Simulation summary

Q: What does LDA give for the (110) surface of Ir5CuAl4 in P4/mmm (8.4 Å film)?
A: The workfunction is 5.2 eV.

Task: estimate the HSE06 result for the neutral V_Si defect (6-fold site) in LaRhSi2 in P21/m (32 atoms per supercell, pure elements as reference) (remark: doubtful: it includes the strain energy of another functional's geometry).
Answer: E_form 1.4 eV

Task: estimate the MS1 result for the neutral V_Pt defect (site 2 of 5) in ScHf3Pt12 in P4/mmm (32 atoms per supercell, pure elements as reference) (remark: doubtful: it includes the strain energy of another functional's geometry).
Answer: E_form 2.7 eV

Q: What does WC give for Pt2Cu3 in P42/m?
A: The mean density of states in a window of roughly ±0.2 eV centred on EF is 0.581 states/eV per atom.

Q: What does PET-OMat-S (machine-learned potential) give for the Se_S defect (site 1 of 3) in wurtz-stannite Ag2CdSiS4 (1-in-16 replacement)?
A: The ΔE_sub is 0.3 eV.

Q: What does LDA give for thiospinel NiCo2S4?
A: The mean density of states in a window of roughly ±0.4 eV centred on EF is 0.582 states/eV per atom.

Task: estimate the r2SCAN result for Se substituting for O (4-fold site) in hexagonal InGaO3 in P63/mmc (1 in 18).
Answer: a-axis lattice constant 3.349 angstrom, length of lattice vector c 12.50 angstrom, ⟨d⟩ from the doped site to its 4 NNs 2.456 angstrom and change in average atomic volume 5.503 %

Task: estimate the r²SCAN+D3(BJ)-ATM result for NbGa(001) in I41/amd (d_slab = 19.7 Å).
Answer: mean density of states in a window of roughly ±0.2 eV centred on EF 0.521 states/eV per atom

Q: What does r2SCAN give for the (001) surface of LaZn2In in Pmma (23.0 Å film)?
A: The mean density of states in a window of roughly ±0.2 eV centred on EF is 0.416 states/eV per atom.

Q: What does r2SCAN give for the (001) surface of CaSn2Bi2 in Cmcm (9.2 Å film)?
A: The workfunction is 3.8 eV.

Task: estimate the HISS result for MgPb2S3(11-20) in P-3m1 (d_slab = 12.0 Å) (remark: doubtful: the cells may differ in a second way, such as a distortion that only some of them made, so their differences needn't come from the stated change).
Answer: calculated band-gap energy 2.4 eV

Task: estimate the r²SCAN+D4 result for demicheleite-(Cl) (BiSCl) in Pnma.
Answer: ΔHf -0.8 eV per atom
As measured, BiSCl (Pnma) has a formation enthalpy of -208 kJ/mol, or -0.717 eV per atom (give or take 0.023, at 298 K, from decomposition pressures).

Q: What does B3PW91 give for Bi3InTe6 in Cm?
A: The calculated largest eigenvalue gap in the neighborhood of the Fermi level is 0.863 eV and the calculated energy of the lowest unoccupied state relative to the highest occupied state is 0.863 eV.

Task: estimate the MACE-MPA-0 (machine-learned potential) result for BaPt2As2 in I4/mmm (remark: without LO-TO splitting).
Answer: highest phonon wavenumber at q = 0 (without LO–TO splitting) 199 1/cm

Q: What does r2SCAN give for Zr4CoPt in P4/mcc?
A: The ΔHf is -0.5 eV per atom.

Task: estimate the HSEsol result for Cd4SiGeSe8 in Amm2.
Answer: calculated band-gap energy 2.2 eV